Q: What does PBEsol give for magnesium molybdate (MgMoO4) in No. 63?
A: The volume is 13.1 Å3/atom.
As measured, MgMoO4 (C2/m) has a volume of 13.23 Å³/atom (293 K, diffraction).

Task: estimate the r2SCAN result for disodium peroxide (NaO) in No. 123.
Answer: DOS within ~0.4 eV of EF 0.448 states/eV per atom and energy difference ΔE with respect to the P-62m phase 448.8 meV per atom

Q: What does r2SCAN give for MgZn3O4 in No. 25 (-0.8% axial strain in the [100] direction)?
A: The CBM effective mass is 0.25 m0.

Q: What does rigid-ion Morse (force field) give for Ba2TiSnO6 in No. 123 (uniaxially strained by +2.4% along [001], zero transverse strain)?
A: The E(ε) − E(0) is 5.461 meV per atom and the axial stress under uniaxial loading (tensile positive) is 5.218 GPa.

Task: estimate the PET-OMAD-S (machine-learned potential) result for AgSb2 in No. 14.
Answer: volume 28.6 Å3/atom

Q: What does RPBE give for Au4Cu in No. 166 (in the Au4Ag lattice)?
A: The DOS within ~0.2 eV of EF is 0.302 states/eV per atom.

Task: estimate the PBE result for Si8C5Ge3 in No. 6.
Answer: DOS within ~0.4 eV of EF 0.191 states/eV per atom

Q: What does r2SCAN give for TaMoSTe3 in No. 156?
A: The calculated electronic band gap is 0.00 eV.

Q: What does HSE06 give for 15R-SiC in R3m?
A: The calculated Eg^dir is 4.275 eV.
Measurements on SiC (3C, F-43m) find a smallest direct gap of 6.0 eV (298 K).

Task: estimate the PBE result for Ni2AlAs in No. 26 (+1% (100) biaxial strain).
Answer: DOS within ~0.2 eV of EF 0.358 states/eV per atom

Task: estimate the rev-vdW-DF2 result for ScBN2 in No. 8 (P = 12 GPa) (remark: doubtful: the gap is so narrow that the bands may be inverted).
Answer: harmonic mean of the directional hole effective masses 0.849 m0

Task: estimate the r2SCAN result for CuCo2 in P-3m1.
Answer: magnetic moment 1.17 μ_B/atom